{"formula": "Mg2UNb3N6", "sg": "C2/m", "xc": "r2SCAN", "average volume per atom [Å3/atom]": 11.2}
{"formula": "I2K2MoO12U", "sg": "P21/c", "xc": "r2SCAN", "average volume per atom [Å3/atom]": 17.4, "measured": "volume 17.19 Å³/atom (193 K, diffraction)"}